{"formula": "CsRb3K2Bi2", "sg": "P3m1", "case": "neutral K-on-Rb antisite (next to 4 Bi, 1 Cs, 3 K and 3 Rb), 32-atom cell, from the pure elements", "xc": "HSE06 hybrid DFT", "defect formation energy [eV]": -0.02}
{"formula": "MnSb2O6", "sg": "No. 162", "expt.": "saturation moment per atom = 0.5444 μB (powder, in a saturating field, 2.4 K, pulsed-field magnetisation up to 25 T)", "xc": "DFT (PBEsol)", "net moment [μB per atom]": 0.56}
{"formula": "ordered Ga0.875Al0.125As", "sg": "No. 8", "xc": "SCAN+rVV10", "theoretical widest gap near the Fermi level [eV]": 0.793, "theoretical gap between filled and empty levels [eV]": 0.793}
{"formula": "Sc3S4", "sg": "I4/mmm", "case": "neutral Sc vacancy (site 2 of 2), 35-atom cell, Sc-rich", "xc": "DFT (PBEsol)", "defect formation energy [eV]": 3.67}
{"formula": "RuRhTe4", "sg": "No. 14", "xc": "r2SCAN meta-GGA", "shortest distance between two atoms [Å]": 2.649}
{"formula": "Cs2RhF4Cl2 (100) surface", "sg": "No. 139", "case": "6.9 Å film", "xc": "r2SCAN+D3(BJ)-ATM", "ionization potential [eV]": 6.69}
{"formula": "TaTi2O6 (001) surface", "sg": "No. 136", "case": "17.9 Å film", "xc": "BLYP", "electron affinity [eV]": 3.05}
{"formula": "WRh7", "sg": "No. 225", "xc": "r2SCAN meta-GGA", "density of states within about 0.4 eV of the Fermi level [states/eV per atom]": 1.028}
{"formula": "Ca2ScSbO6 (010) surface", "sg": "No. 14", "case": "5.6 Å film", "xc": "DFT-LDA", "electron affinity [eV]": 3.00}
{"formula": "Pt2AuCu", "sg": "P63/mmc", "case": "(11-20) surface, 5.5 Å film", "xc": "DFT (PBEsol)", "work function [eV]": 5.32}
{"formula": "TaPtS2Se2", "sg": "No. 156", "xc": "r2SCAN meta-GGA", "density of states within about 0.4 eV of the Fermi level [states/eV per atom]": 0.291}
{"formula": "AuSn5P4", "sg": "I4/mmm", "xc": "PET-MAD-S 1.6 (machine-learned potential)", "energy of formation [eV per atom]": 0.00}
{"formula": "SrCu2Sn (10-10) surface", "sg": "No. 194", "case": "7.6 Å film", "xc": "DFT (PBEsol)", "work function [eV]": 3.36}
{"formula": "RbAg3Se2", "sg": "P-3m1", "expt.": "RbAg3Se2 (C2/m): volume = 24.75 Å³/atom (diffraction)", "xc": "AM05", "volume [Å³ per atom]": 32.2}
{"formula": "MgInBi (110) surface", "sg": "No. 216", "case": "9.9 Å film", "xc": "DFT (PBEsol)", "surface energy [J/m²]": 0.52}
{"formula": "ZrPd2Al5", "sg": "No. 139", "xc": "r2SCAN+D3(BJ)-ATM", "volume [Å³ per atom]": 15.6}
{"formula": "IrCuZnGa", "sg": "I-4m2", "case": "(100) surface, 9.5 Å film", "xc": "HSE12", "density of states within about 0.2 eV of the Fermi level [states/eV per atom]": 0.203}
{"formula": "HgZnO2", "sg": "I-42d", "case": "(110) surface, 3.5 Å film", "xc": "r2SCAN meta-GGA", "electron affinity [eV]": 4.30}
{"formula": "alpha-SnO", "sg": "P4/nmm", "case": "Br substituting for O, 1 in 16", "xc": "DFT-LDA", "substitution energy [eV]": 3.73}
{"formula": "monoclinic MnGeO3 (001) surface", "case": "7.7 Å film", "xc": "r2SCAN meta-GGA", "remark": "not the ground state", "net moment [μB per atom]": 1.00}
{"formula": "FeCo5Pt6", "sg": "No. 123", "case": "Co-site Mn (site 2 of 3), 20% Mn", "xc": "AM05", "density of states within about 0.4 eV of the Fermi level [states/eV per atom]": 1.090, "spin polarisation near the Fermi level [%]": -47.33, "net spin moment of the cell [μB]": 16.49, "largest spin moment on one atom [μB]": 3.467}
{"formula": "rock-salt HfN", "sg": "Fm-3m", "expt.": "bulk modulus = 260 GPa", "xc": "r2SCAN meta-GGA", "bulk modulus [GPa]": 283}
{"formula": "HfTa7C8", "sg": "No. 10", "case": "neutral Hf antisite on the Ta site (site 5 of 5), 32-atom cell, from the pure elements", "xc": "DFT (PBEsol)", "defect formation energy [eV]": -0.76}
{"formula": "Hf2GaN", "sg": "No. 166", "case": "Hf-site Pb, 1 in 14", "xc": "HISS", "density of states within about 0.4 eV of the Fermi level [states/eV per atom]": 0.282}
{"formula": "LiFeTi2O6", "sg": "R3", "case": "neutral O vacancy (site 1 of 2), 40-atom cell", "xc": "HSE06 hybrid DFT", "remark": "not the ground state", "theoretical gap between filled and empty levels [eV]": 1.535, "net spin moment of the cell [μB]": 18, "largest spin moment on one atom [μB]": 4.148}
{"formula": "Mg10LaPd2", "sg": "No. 2", "case": "neutral vacancy on the Pd sublattice, 26-atom cell, from the pure elements", "xc": "PET-OMAD-S (machine-learned potential)", "defect formation energy [eV]": 2.27}
{"formula": "Pb3Sn2SeTe4 (110) surface", "sg": "No. 139", "case": "6.3 Å film", "xc": "r2SCAN meta-GGA", "surface energy [J/m²]": 0.14}
{"formula": "PtNi3Al4 (100) surface", "sg": "No. 139", "case": "8.2 Å film", "xc": "HSE06 hybrid DFT", "density of states within about 0.2 eV of the Fermi level [states/eV per atom]": 0.311}
{"formula": "Sc3Pd2NiSn3", "sg": "No. 189", "case": "neutral Sn antisite on the Pd site, 27-atom cell", "xc": "HSE06 hybrid DFT", "density of states within about 0.4 eV of the Fermi level [states/eV per atom]": 0.350}
{"formula": "AgZn2GaO4 (100) surface", "sg": "No. 121", "case": "7.2 Å film", "xc": "HSE06 hybrid DFT", "theoretical band gap [eV]": 2.05}
{"formula": "AuBiO2 (010) surface", "sg": "No. 11", "case": "10.9 Å film", "xc": "HISS", "electron affinity [eV]": 3.24}
{"formula": "Pd3In", "sg": "No. 194", "case": "neutral In antisite on the Pd site, 24-atom cell", "xc": "rVV10", "density of states within about 0.4 eV of the Fermi level [states/eV per atom]": 0.475}